Compound	Symmetry	Case	experiment	Functional	Remark	Result
ordered Ba$_{0.5}$Sr$_{0.5}$TiO$_{3}$	Fm-3m, no. 225	+1.5% equibiaxial strain in (001)	-	rigid-ion Morse (force field)	-	strain energy E$_{s}$ 3.833 meV per atom; ⟨σ$_{∥}$⟩ (tension positive) 3.214 GPa
NaBr	P6$_{3}$/mmc, no. 194	initial space group P-62m	NaBr (Fm-3m): Debye temperature 225 K (measured at about half the Debye temperature)	PET-MAD-S 1.6 (machine-learned potential)	-	Debye temperature from elastic constants 195.7 K
ordered SrZr$_{0.5}$Ti$_{0.5}$O$_{3}$	Amm2, no. 38	-	-	DFT-PBE	-	density 5.077 g/cc; mean nearest-neighbour (NN) spacing 2.130 angstrom; lattice constant a 4.074 angstrom; cell length b 8.090 angstrom; unit-cell edge length c 8.145 angstrom; average distance from the Sr site to its 8 nearest neighbors 2.815 angstrom
8H-SiC	-	+3% (0001) biaxial strain, out-of-plane dimension fixed	unstrained SiC (8-layer polytype, P63mc): band gap 2.8 eV (optical)	HSE06@PBE	-	calculated bandgap 2.57 eV
LiAu$_{2}$	P-3m1, no. 164	+1.2% equibiaxial strain in (0001)	-	DFT-PBEsol	-	min. optical phonon freq. at Γ (imag. as negative) 37.69 1/cm
ZrPt$_{2}$Se$_{6}$	P-3m1, no. 164	-	-	rev-vdW-DF2	-	formation energy -0.71 eV atom⁻¹
RuRhCo$_{2}$	P3m1, no. 156	-	-	SevenNet-l3i5 (machine-learned potential)	-	elastic stiffness coefficient c$_{44}$ 74.53 GPa; VRH Poisson's ratio 0.355; polycrystalline longitudinal sound velocity 5.812 km/s; polycrystalline shear wave velocity 2.755 km/s; Debye temperature from elastic constants 395.1 K
Nb$_{2}$O$_{5}$	Pbam, no. 55	-	Nb2O5 (phase not stated): band gap 3.4 eV (approximate)	DFT-PBEsol	-	calculated bandgap 2.55 eV
trirutile Li$_{2}$TiF$_{6}$	-	-1.5% equibiaxial strain in (001)	-	PET-MAD-S 1.6 (machine-learned potential)	-	strain energy E$_{s}$ 1.891 meV per atom; ⟨σ$_{∥}$⟩ (tension positive) -1.966 GPa
InGaNAs	R3m	-	-	PET-MAD-S 1.6 (machine-learned potential)	without LO-TO splitting	ω$_{max}$(Γ) 556 1/cm
HfMo$_{2}$N$_{3}$	P-6m2, no. 187	-1.2% equibiaxial strain in (0001)	-	DFT-PBEsol	-	volume per atom 10.2 Å³ per atom
ordered Ta$_{0.25}$Nb$_{0.75}$Co$_{2}$	R3m, no. 160	under uniaxial strain of +0.8% in the [0001] direction	-	DFT-PBE	-	average transverse strain -0.201 %
LiNiPO$_{4}$	R-3, no. 148	-	-	DFT-PBE	-	net spin moment 0.00 Bohr magnetons per atom
Ru$_{3}$Co$_{2}$Ga$_{5}$	R-3m, no. 166	+1.5% equibiaxial strain in (0001)	-	DFT-PBEsol	doubtful	mean density of states in a window of roughly ±0.2 eV centred on E$_{F}$ 0.617 states/eV per atom
MoC	P6$_{3}$/mmc, no. 194	-	-	PET-OMAD-S (machine-learned potential)	-	volume per atom 11.8 Å³ per atom
NbBiTe4	Imma, #74	(010) plane strained biaxially by +0.5%	-	DFT-PBEsol	-	volume per atom 32.6 Å³ per atom
cubic perovskite PbZrO$_{3}$	-	-	PbZrO3 (Pbam): volume 14.25 Å³/atom (300 K, diffraction)	TPSS	-	volume per atom 14.4 Å³ per atom
Li$_{3}$As	Fm-3m, no. 225	-	-	PW91	-	VRH Poisson's ratio 0.173; polycrystalline longitudinal sound velocity 5.360 km/s; polycrystalline shear wave velocity 3.370 km/s; Debye temperature from elastic constants 451.6 K
Li$_{4}$Na$_{2}$HgPb	P4/mmm, no. 123	-	-	PET-OMAD-S (machine-learned potential)	without LO-TO splitting	ω$_{max}$(Γ) 301 1/cm
Ti$_{2}$CO$_{2}$	I-4m2, no. 119	under 6 GPa	-	DFT-HSE06	-	calculated bandgap 1.63 eV
K$_{2}$TaSbO$_{6}$	Fm-3m, no. 225	-	-	DFT-PBE	doubtful	hole effective mass m$_{h}$* harmonically averaged over directions 1.394 m0
SnCdF$_{4}$	R-3m, no. 166	-	-	DFT-PBE	-	hole effective mass m$_{h}$* harmonically averaged over directions 3.284 m0; Voigt–Reuss–Hill shear modulus 20.39 GPa; VRH Young's modulus 56.41 GPa; elastic stiffness coefficient c$_{11}$ 99.14 GPa; elastic stiffness coefficient c$_{12}$ 67.47 GPa
HfAl	P-6m2, no. 187	-	-	DFT-PBEsol	-	mean density of states in a window of roughly ±0.4 eV centred on E$_{F}$ 0.946 states/eV per atom
TaNb$_{2}$WSi$_{4}$	R3m, no. 160	-	-	PET-OMAD-S (machine-learned potential)	doubtful: it relaxed to a cell whose proportions differ from the given one's by over 8%	bulk modulus B$_{0}$ 162 GPa